Calculated properties

When La₃NiPt₂Sn₃ (P6̄2m) is calculated with r2SCAN meta-GGA, the interband imaginary permittivity ε″ at 3 eV is 16 and the interband imaginary permittivity ε″ at 5 eV is 8.7. When CsCrO₃(OH) (P2₁/c) is calculated with r2SCAN meta-GGA, the electron effective mass is 5.80 m₀. We ran r2SCAN+rVV10 on Ba4TiP4 (P-43n) and found that its electron occupation of the 5p subshell per barium atom is 6.0, its Ba 5p-band center vs. VBM (occupied states) is -12.94 eV, its electron occupation of the 3d subshell per titanium atom is 2.8, its Ti 3d-band center vs. VBM (occupied states) is -1.46 eV, its electron occupation of the 3p subshell per phosphorus atom is 4.6 and its P 3p-band center vs. VBM (occupied states) is -1.20 eV. When Mg2Zn4Ga3 (P-1) is calculated with r2SCAN meta-GGA, the shortest Zn–Ga bond length is 2.51 Å, the NN Zn–Zn separation is 2.60 Å and the shortest Mg–Zn bond length is 2.81 Å. When Li3CeY2Se6 (C2/m) is calculated with r2SCAN meta-GGA, the hull distance is 2 meV atom⁻¹, the cohesive energy (E_coh) is 4.62 eV per atom and the crystallographic density Dx is 4.69 g/cm³. When Cs₂Ce₃Br₈ (P1̄) is calculated with r2SCAN+U, the saturation magnetic polarisation Js is 0.13 T. We ran r2SCAN+U on monoclinic FeAsO₄ (P2₁/c) and found that its average partial charge on iron by Bader partitioning is 1.99 e, its average partial charge on arsenic by Bader partitioning is 2.90 e and its average partial charge on oxygen by Bader partitioning is -1.22 e. When BaPdV₂O₈ (P3̄) is calculated with r2SCAN meta-GGA, the splitting of the top two valence bands is 0.10 eV. When BaSbO(BO₃) (Pnma) is calculated with r2SCAN meta-GGA, the electron density-of-states effective mass is 1.5 m₀, the NC (300 K) is 4.7e+19 cm^-3, the energy separation to the next conduction band is 0.00 eV, the effective mass of a hole (m*h) is 2.2 m₀, the mh* (DOS) is 11 m₀ and the effective density of states in the valence band at 300 K is 8.7e+20 cm^-3. When LaAgP₄O₁₂ (P2₁/c) is calculated with r2SCAN meta-GGA, the 11 component of the elastic stiffness tensor in Voigt notation is 111 GPa, the 12 component of the elastic stiffness tensor in Voigt notation is 32.6 GPa, the 13 component of the elastic stiffness tensor in Voigt notation is 36.7 GPa, the 22 component of the elastic stiffness tensor in Voigt notation is 88.9 GPa, the 23 component of the elastic stiffness tensor in Voigt notation is 17.3 GPa and the 33 component of the elastic stiffness tensor in Voigt notation is 85.7 GPa. When NaCe2Ag3S6 (C2/m) is calculated with r2SCAN meta-GGA, the splitting of the top two valence bands is 0.01 eV. When CoAl₂Se₄ (R3̄m) is calculated with r2SCAN meta-GGA, the average on-site plus induced spin moment μs per Co is 2.9 Bohr magnetons. We ran r2SCAN meta-GGA on Sr₂InAl (P4/mmm) and found that its width of the hyperbolic frequency range is 0.00 eV and its average interband ε₂ between 800 and 2500 nm is 15. When Zn₄TeSe₃ (P4̄3m) is calculated with r2SCAN+rVV10, the EFG asymmetry (Se) is 0.00. When La₃Nb₂P₂N₄ (I4/mmm) is calculated with r2SCAN meta-GGA, the E_f is -1.49 eV per atom. We ran r2SCAN meta-GGA on Mg₃Zn₂Ga₄ (C2/m) and found that its colour parameter L* is 89, its CIELAB red-green coordinate a* is -2, its CIE 1976 b* coordinate is -1 and its CIELAB chroma C* is 2. We ran r2SCAN meta-GGA on SrAu₄In₅ (C2/m) and found that its Fermi-level density of states is 0.29 per eV per atom. When Rb₃YAs₂S₈ (P2₁) is calculated with r2SCAN+rVV10, the electron occupation of the 4p subshell per rubidium atom is 6.0, the Rb 4p-band center vs. VBM (occupied states) is -10.01 eV, the electron occupation of the 4d subshell per yttrium atom is 1.7, the electron occupation of the 4s subshell per arsenic atom is 1.4, the As 4s-band center vs. VBM (occupied states) is -12.93 eV and the electron occupation of the 4p subshell per arsenic atom is 2.8. We ran r2SCAN meta-GGA on NbFeAs (F4̄3m) and found that its electron effective mass is 0.33 m₀. We ran r2SCAN meta-GGA on La₂YZnO (P4/mmm) and found that its Bader volume averaged over La sites is 26.2 Å³, its Bader volume averaged over Y sites is 20.8 Å³, its Bader volume averaged over Zn sites is 34.2 Å³ and its Bader volume averaged over O sites is 12.3 Å³. We ran r2SCAN meta-GGA on La₃CoGa₃Sn₂ (P6̄2m) and found that its saturation magnetic polarisation Js is 0.037 T and its spin polarisation at the Fermi level is 36 %. We ran r2SCAN meta-GGA on FePd₆Cu₂ (C2/m) and found that its Fermi-level density of states is 0.47 per eV per atom. We ran HSE06 hybrid DFT on Pb₅Ti₅O₁₄ (P1) and found that its theoretical Eg (with SOC) is 1.42 eV. We ran r2SCAN meta-GGA on Ca₂Pt₃CuSn₄ (P4̄m2) and found that its real permittivity ε′ at 633 nm is -8.5 and its ε″(633 nm) is 13. When Ta₂CoIrGe₂ (Pm) is calculated with r2SCAN meta-GGA, the average partial charge on tantalum by Bader partitioning is 1.48 e, the average partial charge on cobalt by Bader partitioning is -0.92 e, the average partial charge on iridium by Bader partitioning is -1.64 e and the average partial charge on germanium by Bader partitioning is -0.20 e. When CsAlO2 (Fd-3m) is calculated with r2SCAN meta-GGA, the bandgap pressure coefficient αP is 83.2 meV/GPa, the theoretical band gap volume deformation potential is -8.50 eV, the theoretical change in the smallest direct energy gap per unit volumetric strain is -8.53 eV and the bulk modulus under hydrostatic loading is 102 GPa. When AuNpCl₆ (P1̄) is calculated with r2SCAN+rVV10, the E_f is -1.45 eV per atom. When LaNi₂Pt (R3̄m) is calculated with r2SCAN meta-GGA, the orbital-resolved DOS at EF for La 5d (eV⁻¹ per La atom) is 0.52, the orbital-resolved DOS at EF for La 4f (eV⁻¹ per La atom) is 0.054, the orbital-resolved DOS at EF for Ni 3d (eV⁻¹ per Ni atom) is 0.86 and the orbital-resolved DOS at EF for Pt 5d (eV⁻¹ per Pt atom) is 0.66. When TbCuS₂ (P2₁/c) is calculated with r2SCAN meta-GGA, the mean atomic volume is 18.6 Å³/atom. In experiments on it, the volume is 18.56 Å³/atom (diffraction). We ran r2SCAN+rVV10 on SrB₂Se₆ (Cmce) and found that its Bader volume averaged over Sr sites is 20.9 Å³, its Bader volume averaged over B sites is 6.4 Å³ and its Bader volume averaged over Se sites is 31.0 Å³. When Cs₃La₂CeS₆ (C2/m) is calculated with r2SCAN+rVV10, the theoretical electronic band gap is 0.72 eV. We ran r2SCAN+rVV10 on C₂₄H₂₂Cl₂CoN₆O₂ (P1̄) and found that its 11 component of the elastic stiffness tensor in Voigt notation is 18.0 GPa, its 12 component of the elastic stiffness tensor in Voigt notation is 11.0 GPa, its 13 component of the elastic stiffness tensor in Voigt notation is 10.9 GPa, its 22 component of the elastic stiffness tensor in Voigt notation is 24.5 GPa, its 23 component of the elastic stiffness tensor in Voigt notation is 12.4 GPa and its 33 component of the elastic stiffness tensor in Voigt notation is 24.0 GPa.